| Formula | Space group | Theory | Remark | Volume [Å³/atom] | measured |
|---|---|---|---|---|---|
| orthorhombic SnSeS | No. 24 | PET-OMat-S+D3(BJ) (machine-learned potential) | doubtful: it relaxed to a cell whose proportions differ from the given one's by over 8% | 28.1 | - |
| BaFCl | P-6m2 | PET-OMAD-S (machine-learned potential) | - | 24.1 | BaFCl (P4/nmm): volume 23.25 Å³/atom (diffraction) |